{"formula": "monoclinic CdInLiS4Zn", "sg": "No. 10", "xc": "HSE06+D3", "formation energy [eV per atom]": -0.89}
{"formula": "Hf2NbMo2C4H", "sg": "C2/m", "case": "(30-1) surface", "xc": "DFT-PBEsol", "surface energy [J/m²]": 1.93}
{"formula": "spinel Co2S4Zn", "xc": "DFT-r2SCAN", "formation energy [eV per atom]": -0.65}
{"formula": "cubic Al3Sc2W(221)", "sg": "No. 212", "xc": "DFT-r2SCAN", "surface energy [J/m²]": 1.69}
{"formula": "rhombohedral Ba6Bi3RbSrTe3(13-41)", "sg": "No. 146", "xc": "r2SCAN+rVV10", "surface energy [J/m²]": 0.60}
{"formula": "NaCrTiO4", "sg": "Pmmn", "xc": "DFT-r2SCAN", "shear modulus [GPa]": 46, "Young's modulus [GPa]": 118}
{"formula": "cubic Bi4Br6Ca12I3K3Se3", "sg": "No. 223", "case": "sodium substituting for calcium", "xc": "the study of a defect (r2SCAN, along one configuration coordinate)", "room-temperature width of the acceptor's emission band [eV]": 0.37, "defect's Huang-Rhys factor": 20.1}
{"formula": "monoclinic Ir", "sg": "No. 12", "xc": "DFT-r2SCAN", "volume [Å³ per atom]": 14.6, "experiment": "Ir (Fm-3m): volume 14.15 Å³/atom (diffraction)"}
{"formula": "rhombohedral AlCrO3(0001)", "sg": "No. 148", "xc": "DFT-r2SCAN", "surface energy [J/m²]": 1.83}
{"formula": "TiCuSi", "sg": "Pnma", "case": "(210) surface, slab: large", "xc": "learned potential, on a structure that it relaxed and DFT didn't", "adsorption energy of H2O by a learned potential, on a structure that it relaxed and DFT didn't [eV]": -0.98, "adsorption energy of NH3 by a learned potential, on a structure that it relaxed and DFT didn't [eV]": -1.32, "adsorption energy of H2O less that of NH3 by a learned potential, on a structure that it relaxed and DFT didn't [eV]": 0.34}
{"formula": "orthorhombic Cu6O8Pd", "sg": "No. 71", "xc": "DFT-r2SCAN", "largest atomic moment [μB]": 0.57, "magnetisation [T]": 0.00, "size of the spin polarisation at Fermi level [%]": 83}
{"formula": "orthorhombic Pd5Tl", "sg": "No. 25", "xc": "DFT-r2SCAN", "formation energy [eV per atom]": -0.13}